Simulation summary

Formula; Space group; System; experiment; Method; Remark; Result
trigonal ordered Si0.125Ge0.875; P3m1, no. 156; -; -; PBEsol; -; "GH 49.65 GPa; Young's modulus (Voigt–Reuss–Hill average) 120.8 GPa; elastic modulus C11 142.9 GPa; elastic modulus C12 40.25 GPa; elastic modulus C13 28.47 GPa; elastic modulus C33 158.0 GPa"
Sb2Te3; R-3m; at 4.5 GPa; Sb2Te3 (R-3m) at ambient pressure: shear modulus 18 GPa (polycrystal, 300 K, resonant ultrasound), Young's modulus 45 GPa (polycrystal, 300 K, resonant ultrasound); PBE+D3(BJ); -; "GH 35.26 GPa; Young's modulus (Voigt–Reuss–Hill average) 89.83 GPa; elastic modulus C11 108.5 GPa; elastic modulus C12 30.96 GPa; elastic modulus C13 55.03 GPa; elastic modulus C33 97.73 GPa"
monoclinic ordered YSc0.5Al0.5N2; P2/m, no. 10; -; -; PET-OMAD-S+D3(BJ) (machine-learned potential); -; "GH 119.8 GPa; Young's modulus (Voigt–Reuss–Hill average) 296.3 GPa; Hill-averaged Poisson ratio 0.237; vL (polycrystal) 8.022 km/s; polycrystalline shear wave velocity 4.711 km/s; Debye characteristic temperature from elastic data 683.6 K"
trigonal SiNb2N3; P-3m1, no. 164; -; -; PET-OMat-S (machine-learned potential); -; "GH 151.2 GPa; Young's modulus (Voigt–Reuss–Hill average) 384.5 GPa; elastic modulus C11 491.5 GPa; elastic modulus C12 220.7 GPa; elastic modulus C13 141.0 GPa; elastic modulus C33 536.5 GPa"
tetragonal ordered CdSe0.8Te0.2; I-4m2, no. 119; -; -; Stillinger-Weber (force field); -; "GH 27.71 GPa; Young's modulus (Voigt–Reuss–Hill average) 70.23 GPa; elastic modulus C11 87.36 GPa; elastic modulus C12 26.32 GPa; elastic modulus C13 36.09 GPa; elastic modulus C33 81.56 GPa"
monoclinic SnTa3CGe3; Cm, no. 8; -; -; SevenNet-0 (machine-learned potential); doubtful: it relaxed to a cell whose proportions differ from the given one's by over 8%; "GH 25.46 GPa; Young's modulus (Voigt–Reuss–Hill average) 69.42 GPa; Hill-averaged Poisson ratio 0.363; vL (polycrystal) 3.323 km/s; polycrystalline shear wave velocity 1.539 km/s; Debye characteristic temperature from elastic data 199.9 K"
TiTaAl4; Amm2; -; -; PET-MAD-S 1.6 (machine-learned potential); -; "GH 80.74 GPa; Young's modulus (Voigt–Reuss–Hill average) 196.3 GPa"
orthorhombic Au2Se3 (gold selenide); Fdd2, no. 43; -; -; MACE-MPA-0 (machine-learned potential); -; "GH 10.60 GPa; Young's modulus (Voigt–Reuss–Hill average) 28.63 GPa; Hill-averaged Poisson ratio 0.350; vL (polycrystal) 2.386 km/s; polycrystalline shear wave velocity 1.145 km/s; Debye characteristic temperature from elastic data 129.5 K"
In3As2Sb; I-4m2; -; -; PET-MAD-S 1.6 (machine-learned potential); -; "GH 23.38 GPa; Young's modulus (Voigt–Reuss–Hill average) 60.83 GPa; elastic modulus C11 86.85 GPa; elastic modulus C12 24.57 GPa; elastic modulus C13 41.10 GPa; elastic modulus C33 70.81 GPa"
monoclinic ordered NbAs0.25P0.75; Cm, no. 8; -; -; PET-MAD-S 1.6 (machine-learned potential); -; "GH 96.71 GPa; Young's modulus (Voigt–Reuss–Hill average) 243.0 GPa"
Cu2InAlO4; P2/m; -; -; SevenNet-0+D3(BJ) (machine-learned potential); -; "GH 40.80 GPa; Young's modulus (Voigt–Reuss–Hill average) 112.1 GPa; Hill-averaged Poisson ratio 0.374; vL (polycrystal) 5.920 km/s; polycrystalline shear wave velocity 2.655 km/s; Debye characteristic temperature from elastic data 390.1 K"
hexagonal ordered W0.5Mo0.5Te2; P-6m2, no. 187; -; -; r2SCAN+rVV10; -; "GH 31.01 GPa; Young's modulus (Voigt–Reuss–Hill average) 74.01 GPa; elastic modulus C11 133.1 GPa; elastic modulus C12 30.64 GPa; elastic modulus C13 11.70 GPa"
orthorhombic ordered Cd0.5Zn0.5Te; Pmc21, no. 26; -; -; PBE; -; "GH 16.73 GPa; Young's modulus (Voigt–Reuss–Hill average) 43.92 GPa; Hill-averaged Poisson ratio 0.313; vL (polycrystal) 3.346 km/s; polycrystalline shear wave velocity 1.746 km/s"
InAlSb2; P-4m2; -; -; r2SCAN; -; "GH 27.09 GPa; Young's modulus (Voigt–Reuss–Hill average) 68.65 GPa; total energy with respect to the P3m1 structure -9.82 meV/atom; Hill-averaged Poisson ratio 0.267; HV (empirical estimate) 4.091 GPa"
tetragonal Li5AlN2Te; P4/mmm, no. 123; -; -; PET-OMat-S (machine-learned potential); -; "GH 25.34 GPa; Young's modulus (Voigt–Reuss–Hill average) 62.60 GPa; elastic modulus C11 61.99 GPa; elastic modulus C12 15.74 GPa; elastic modulus C13 18.18 GPa; elastic modulus C33 155.8 GPa"
cubic Ru2FeSn intermetallic; Fm-3m, no. 225; -; -; PET-OMat-S (machine-learned potential); -; "GH 83.86 GPa; Young's modulus (Voigt–Reuss–Hill average) 220.6 GPa; elastic modulus C11 282.5 GPa; elastic modulus C12 157.3 GPa; elastic modulus C44 102.0 GPa; Hill-averaged Poisson ratio 0.315"
Al2PAs; P3m1; -; -; PBE; -; "GH 41.96 GPa; Young's modulus (Voigt–Reuss–Hill average) 106.0 GPa; elastic modulus C11 136.5 GPa; elastic modulus C12 50.36 GPa; elastic modulus C13 35.77 GPa"
cubic MgTe (magnesium telluride); F-43m, no. 216; -; -; r2SCAN; -; "GH 13.65 GPa; Young's modulus (Voigt–Reuss–Hill average) 36.53 GPa; elastic modulus C11 48.38 GPa; elastic modulus C12 32.02 GPa; elastic modulus C44 19.25 GPa"
hexagonal YScO3 (yttrium scandium oxide); P63/mmc, no. 194; -; -; r2SCAN; -; "GH 75.31 GPa; Young's modulus (Voigt–Reuss–Hill average) 196.0 GPa; total energy with respect to the R-3 structure -20.61 meV/atom; Hill-averaged Poisson ratio 0.301; vL (polycrystal) 7.711 km/s"
B1 InN; -; -; -; CHGNet 0.3.0 (machine-learned potential); -; "GH 34.47 GPa; Young's modulus (Voigt–Reuss–Hill average) 92.67 GPa; elastic modulus C11 133.3 GPa; elastic modulus C12 81.96 GPa; elastic modulus C44 41.97 GPa; Hill-averaged Poisson ratio 0.344"
rhombohedral Sb2SeTe2; R3m, no. 160; -; -; LDA; -; "GH 30.06 GPa; Young's modulus (Voigt–Reuss–Hill average) 75.46 GPa; elastic modulus C11 96.05 GPa; elastic modulus C12 26.76 GPa; elastic modulus C13 37.72 GPa"
rock-salt MgSe; Fm-3m, no. 225; -; -; r2SCAN; -; "GH 46.56 GPa; Young's modulus (Voigt–Reuss–Hill average) 113.2 GPa; elastic modulus C11 124.8 GPa; elastic modulus C12 37.01 GPa; elastic modulus C44 48.45 GPa"
monoclinic ZnIn4SnN6 (zinc indium tin nitride); Cm, no. 8; -; -; SevenNet-0 (machine-learned potential); -; "GH 51.53 GPa; Young's modulus (Voigt–Reuss–Hill average) 135.3 GPa"
rhombohedral Hf3PtS8 (hafnium platinum sulfide); R-3m, no. 166; -; -; PET-MAD-S 1.6 (machine-learned potential); -; "GH 27.23 GPa; Young's modulus (Voigt–Reuss–Hill average) 68.32 GPa; elastic modulus C11 90.15 GPa; elastic modulus C12 26.13 GPa; elastic modulus C13 21.48 GPa; elastic modulus C33 99.28 GPa"
YAl3O6; C2/m; -; -; MACE-MPA-0 (machine-learned potential); -; "GH 75.98 GPa; Young's modulus (Voigt–Reuss–Hill average) 192.6 GPa; Hill-averaged Poisson ratio 0.267; vL (polycrystal) 7.946 km/s; polycrystalline shear wave velocity 4.479 km/s; Debye characteristic temperature from elastic data 654.3 K"
rhombohedral Cd3In2O6 (cadmium indium oxide); R3m, no. 160; -; -; MACE-MPA-0 (machine-learned potential); -; "GH 25.26 GPa; Young's modulus (Voigt–Reuss–Hill average) 70.52 GPa; elastic modulus C11 150.4 GPa; elastic modulus C12 110.2 GPa; elastic modulus C13 80.68 GPa; elastic modulus C33 172.3 GPa"
orthorhombic Fe2CoPt3Ni2 intermetallic; Pmm2, no. 25; -; -; MACE-MPA-0 (machine-learned potential); -; "GH 90.75 GPa; Young's modulus (Voigt–Reuss–Hill average) 238.8 GPa"
trigonal LaLuO3 (lanthanum lutetium oxide); P3m1, no. 156; -; -; PBEsol; -; "GH 30.32 GPa; Young's modulus (Voigt–Reuss–Hill average) 84.71 GPa; elastic modulus C11 225.2 GPa; elastic modulus C12 157.6 GPa; elastic modulus C13 90.92 GPa"
trigonal WMoRh3Al7 intermetallic; P312, no. 149; -; -; MACE-MPA-0 (machine-learned potential); -; "GH 65.64 GPa; Young's modulus (Voigt–Reuss–Hill average) 173.0 GPa; elastic modulus C11 236.9 GPa; elastic modulus C12 129.5 GPa; elastic modulus C13 106.0 GPa; elastic modulus C33 270.7 GPa"
cubic perovskite AlBiO3; Pm-3m; -; -; revPBE; -; "GH 109.6 GPa; Young's modulus (Voigt–Reuss–Hill average) 272.9 GPa; elastic modulus C11 291.9 GPa; elastic modulus C12 121.9 GPa; elastic modulus C44 129.9 GPa"
tetragonal HfSiO4; I-4m2, no. 119; -; HfSiO4 (I41/amd): Young's modulus 297 GPa (powder, nanoindentation); LDA; -; "GH 73.85 GPa; Young's modulus (Voigt–Reuss–Hill average) 199.6 GPa; elastic modulus C11 373.6 GPa; elastic modulus C12 130.6 GPa; elastic modulus C13 165.1 GPa"
rhombohedral MgGeN2; R3m, no. 160; -; -; PET-MAD-S 1.6 (machine-learned potential); -; "GH 82.12 GPa; Young's modulus (Voigt–Reuss–Hill average) 205.3 GPa; elastic modulus C11 273.8 GPa; elastic modulus C12 85.19 GPa; elastic modulus C13 47.22 GPa; elastic modulus C33 323.9 GPa"